formula & space group & system & experiment & functional & remark & result \\
\hline
monoclinic Zr$_{3}$N$_{2}$Te$_{2}$I$_{2}$ & C2/m & - & - & r2SCAN+rVV10 & - & volume 25.6 Å³ per atom \\
rhombohedral GaInNi$_{3}$S$_{2}$ & R$\bar{3}$m & - & - & r²SCAN & - & density 6.59 g/cm³; energy above competing phases 70 meV/atom; cohesive energy 4.02 eV/atom; states at Fermi level 0.31 per eV per atom \\
RbZr3C2O2 & P63/mmc & - & - & PBEsol & - & magnetic moment 0.00 μB per atom \\
LiAlW2O8 & P-4m2 & - & - & r²SCAN & - & formation energy -2.45 eV per atom \\
monoclinic VCs$_{2}$SbO$_{6}$ & P2$_{1}$/m & temperature: 300 & - & Boltzmann equation in r2SCAN & - & mean lattice thermal conductivity in r2SCAN at 300 K 1.11 W/(m K) \\
cubic HgBeSc$_{2}$ & Fm$\bar{3}$m & - & - & PBEsol & - & density 6.68 g/cm³; states at Fermi level 0.90 per eV per atom \\
tetragonal Na$_{2}$KBP$_{2}$ & I4/mmm & - & - & r2SCANh & - & theoretical band gap 2.63 eV \\
trigonal Be$_{2}$RbF$_{5}$ & P321 & - & - & r²SCAN & - & density 2.87 g/cm³; energy above competing phases -7 meV/atom; cohesive energy 5.02 eV/atom \\
tetragonal Ca$_{3}$BC$_{2}$ & P4$_{2}$/mnm & - & - & PBEsol & - & density 2.56 g/cm³; states at Fermi level 0.52 per eV per atom \\
rhombohedral LaPb$_{3}$CsTe$_{5}$ & R3m & - & - & r2SCAN+rVV10 & - & density 6.65 g/cm³; energy above competing phases 27 meV/atom; cohesive energy 3.65 eV/atom \\
trigonal TlSbO$_{3}$ & P$\bar{3}$1c & - & TlSbO3 (P6322): volume = 17.40 Å³/atom (diffraction) & r2SCAN+rVV10 & - & volume 17.2 Å³ per atom \\
NaHgSn & P63/mmc & - & - & r2SCAN+rVV10 & - & volume 24.5 Å³ per atom \\
LiP4 & C2/m & - & - & r2SCAN, for its lowest face & - & surface energy 0.17 J/m²; ionisation energy of the face 4.01 eV \\
trigonal NaSbTeO$_{6}$ & P312 & temperature: 300 & - & Boltzmann equation in PET-MAD, on a structure that the potential relaxed and DFT didn't & - & mean lattice thermal conductivity at 300 K by the Boltzmann equation in a learned potential 10.77 W/(m K); lattice thermal conductivity in its best direction at 300 K by the Boltzmann equation in a learned potential 15.23 W/(m K); lattice thermal conductivity in its worst direction at 300 K by the Boltzmann equation in a learned potential 1.87 W/(m K); ratio of the best direction's lattice thermal conductivity to the worst's at 300 K by the Boltzmann equation in a learned potential 8.15; mean lattice thermal conductivity with one isotope of each element at 300 K by the Boltzmann equation in a learned potential 10.95 W/(m K); mean width of the phonons, as a share of their frequency, at 300 K by the Boltzmann equation in a learned potential 1.5 % \\
Zr2Cu & I4/mcm & - & Zr2Cu (I4/mmm): superconducting temperature = 1 K & isotropic Eliashberg theory in PBEsol & - & superconducting temperature by isotropic Eliashberg theory 15.1 K \\
β-copper thiocyanate & P6$_{3}$mc & - & CuSCN (phase not stated): density = 2.85 g/cm³ (288 to 298 K) & r2SCAN+rVV10 & - & density 3.04 g/cm³; energy above competing phases 302 meV/atom; cohesive energy 4.78 eV/atom \\
orthorhombic Y$_{2}$BaTe$_{4}$ & Pnma & - & - & r2SCAN+rVV10 & - & formation energy -1.85 eV per atom \\
Mg2AuAl3 & P63/mmc & - & - & PBEsol & - & formation energy -0.26 eV per atom \\
orthorhombic SnLi$_{2}$As$_{2}$ & Cmc2$_{1}$ & gap: own, wavelength: 589, thickness: 500 & - & r²SCAN & - & theoretical height of the onset of absorption above the band gap 0.29 eV; theoretical Kane energy of the transition across the least direct gap 0.00 eV \\
ScNb4GaSi3 & P-1 & - & - & r²SCAN & - & volume 16.5 Å³ per atom \\
tetragonal GaZnBS$_{4}$ & I$\bar{4}$ & temperature: 300, doping: 19 & - & a constant relaxation time in r2SCAN & - & Seebeck coefficient with 10¹⁹ electrons per cm³ at 300 K from the bands alone -213 μV/K; Seebeck coefficient with 10¹⁹ holes per cm³ at 300 K from the bands alone 402 μV/K \\
monoclinic TiGeTe$_{6}$ & C2/m & - & - & r2SCAN+D4 & - & holes' least distance to the next band, among the states near their edge 0.17 eV; hole mass in the lightest direction 0.19 mₑ; hole mass in the heaviest direction 5.32 mₑ; holes' distance to the next band at their edge 0.37 eV; complexity factor of the electrons 3.0 \\
trigonal Be$_{2}$CaN$_{2}$ & P$\bar{3}$m1 & temperature: 300, carriers: holes, doping: 19 & - & r2SCAN's bands with HSE06's correction to the gap (with spin-orbit coupling) & - & theoretical band gap with spin-orbit coupling 3.08 eV \\
tetragonal Bi$_{3}$Ac$_{2}$LaTe$_{2}$ & I4/mmm & - & - & r²SCAN & - & formation energy -1.36 eV per atom \\
PrPd4Ag5 & P4/mmm & - & - & r²SCAN & 4f moments left out & magnetic moment 0.00 μB per atom \\
Li3NbS4 & P-43m & - & - & r2SCAN+D3 & - & formation energy -1.27 eV per atom \\
orthorhombic RhLaS$_{3}$ & Cmcm & temperature: 300 & - & Boltzmann equation in PET-MAD, on a structure that the potential relaxed and DFT didn't & - & mean lattice thermal conductivity at 300 K by the Boltzmann equation in a learned potential 6.55 W/(m K); lattice thermal conductivity in its best direction at 300 K by the Boltzmann equation in a learned potential 8.81 W/(m K); lattice thermal conductivity in its worst direction at 300 K by the Boltzmann equation in a learned potential 4.49 W/(m K); ratio of the best direction's lattice thermal conductivity to the worst's at 300 K by the Boltzmann equation in a learned potential 1.96; mean lattice thermal conductivity with one isotope of each element at 300 K by the Boltzmann equation in a learned potential 6.58 W/(m K); mean width of the phonons, as a share of their frequency, at 300 K by the Boltzmann equation in a learned potential 1.3 % \\
cubic NbAu$_{3}$Se$_{4}$ & P$\bar{4}$3m & - & - & HSE06 & - & theoretical band gap 1.27 eV \\
NbNiB2 & Pnma & (102) surface, no spin & - & r²SCAN & - & surface energy 3.17 J/m² \\
cubic rubidium calcium fluoride & Pm$\bar{3}$m & - & volume = 17.56 Å³/atom (diffraction) & r²SCAN & - & volume 17.6 Å³ per atom \\
Tl2PbGeI6 & R3 & - & - & r²SCAN & - & density 5.47 g/cm³; energy above competing phases 39 meV/atom; cohesive energy 2.42 eV/atom \\
trigonal ZnSbAsO$_{6}$ & P312 & - & - & HSE06 & - & volume 10.8 Å³ per atom \\